Simulation summary

Pb₃SnTi₂O₉ (lead tin titanium oxide) in P4/mmm, No. 123 was studied in PBE, where its computed electronic band gap equals 1.8 eV.

Measurements on unstrained WMoS4 (alloy, P63/mmc) find a band gap of 1.4 eV (photoluminescence at ambient conditions). Within HSE06@PBE, WMoS4 in P-6m2 (-2% biaxial strain in the (0001) plane) is found to have a computed electronic band gap of 1.3 eV.

Ga₂Cd₃SnO₈ (gallium cadmium tin oxide) in Cm, No. 8 was studied in PBEsol, where its computed electronic band gap equals 0.2 eV.

AgPt intermetallic in P3m1, No. 156 was studied in vdW-DF-cx, where its computed electronic band gap equals 0.0 eV.

IrCo intermetallic in R3̄m, No. 166 (+0.5% (0001) biaxial strain) was studied in PBEsol, where its computed electronic band gap equals 0.0 eV.

Within PBEsol, Sn₃Ge₉Si₄ in P3m1, No. 156 is found to have a computed electronic band gap of 0.0 eV.

Within PBE, GeSiO₄ in Cmmm, No. 65 (using the SnSiO₄ cell parameters) is found to have a computed electronic band gap of 1.1 eV.

Within PBE, Ge₃TiO₈ in P4̄3m, No. 215 is found to have a computed electronic band gap of 1.1 eV.

Measurements on unstrained VN (NaCl type, Fm-3m) find a band gap of 0 eV (a metal, no gap). Within RPBE, VN (vanadium nitride) in P6₃/mmc, No. 194 (-0.5% (0001) biaxial strain) is found to have a computed electronic band gap of 0.0 eV.

Experiment gives Ti5Si3 (P63/mcm) a band gap of 0 eV (metallic, no gap). Within optB86b-vdW, D88 Ti₅Si₃ is found to have a computed electronic band gap of 0.0 eV.

Within r2SCAN, Au₂HgSn intermetallic in P6̄m2, No. 187 (at a pressure of 1 GPa) is found to have a computed electronic band gap of 0.0 eV.

Ca₃AsSb in Pm3̄m, No. 221 was studied in PBE0@PBE, where its computed electronic band gap equals 1.6 eV.

Experimentally, unstrained CsPbCl2Br (alloy, Pnma) has a band gap of 2.88 eV. CsPbCl₂Br perovskite in P4/mmm, No. 123 (+1.2% (100) biaxial strain) was studied in revPBE+D3(BJ), where its computed electronic band gap equals 2.0 eV.

Within LDA, GeSi₃ in Pmn2₁, No. 31 (+0.75% (001) biaxial strain) is found to have a computed electronic band gap of 0.4 eV.

Within LDA, Hf₂ZrS₆ (hafnium zirconium sulfide) in C2/m, No. 12 is found to have a computed electronic band gap of 0.6 eV.

WSeTe in P3̄m1, No. 164 was studied in HSE06@PBE, where its computed electronic band gap equals 1.0 eV.

CsCaH₃ (cesium calcium hydride) in Pm3̄m, No. 221 (+1% (111) biaxial strain) was studied in HSE06@PBE, where its computed electronic band gap equals 4.2 eV.

Within r²SCAN+D3(BJ), Al₄As₃Sb in Cm, No. 8 is found to have a computed electronic band gap of 1.4 eV.

Within HSE06@PBE, SiC₃ in P4̄m2, No. 115 is found to have a computed electronic band gap of 2.3 eV.

Mg14ZnIn in Amm2 was studied in revTPSS, where its computed electronic band gap equals 0.0 eV.

LiOH in P4/nmm was studied in PBE0, where its computed electronic band gap equals 6.9 eV.

Ag₃Cu₄Al₅ intermetallic in Cmm2, No. 35 was studied in PBEsol, where its computed electronic band gap equals 0.0 eV.

Within HSE06@PBE, a sheet of Sb2STe2 (+0.75% biaxial strain in its plane) is found to have a computed electronic band gap of 1.2 eV.

TiSiO₄ in Cmmm, No. 65 (using the SiGeO₄ cell parameters) was studied in WC, where its computed electronic band gap equals 1.0 eV.

ScGe₂SbTe₅ in P3m1, No. 156 was studied in HSE06, where its computed electronic band gap equals 0.6 eV.

Within HSE06@PBE, Cd₃In₂GeO₈ in Cm, No. 8 (+2.25% (001) biaxial strain) is found to have a computed electronic band gap of 1.5 eV.

Within WC, KLiNb₂O₆ (potassium lithium niobium oxide) in R3, No. 146 is found to have a computed electronic band gap of 3.9 eV.

A sheet of PbBi2Se4 was studied in HSE06+D3(BJ), where its computed electronic band gap equals 1.3 eV.

Ge2CO2 in I-4m2 was studied in PBE+D3, where its computed electronic band gap equals 1.5 eV.

In the lab, MgZn2O3 (alloy, P63mc) shows a band gap of 3.99 eV (film, optical transmission). MgZn2O3 in Cm (+1.2% biaxial strain in the (100) plane) was studied in PBE+D3, where its computed electronic band gap equals 1.5 eV.

MnBi₂Se₄ (manganese bismuth selenide) in C2/m, No. 12 (-1% (001) biaxial strain) was studied in PBEsol (remark: doubtful: the gap is so narrow that the bands may be crossed or inverted), where its computed electronic band gap equals 0.1 eV.

Within GW (G0W0 from PBE), Zn₃S₂Se in P3m1, No. 156 is found to have a computed electronic band gap of 2.4 eV.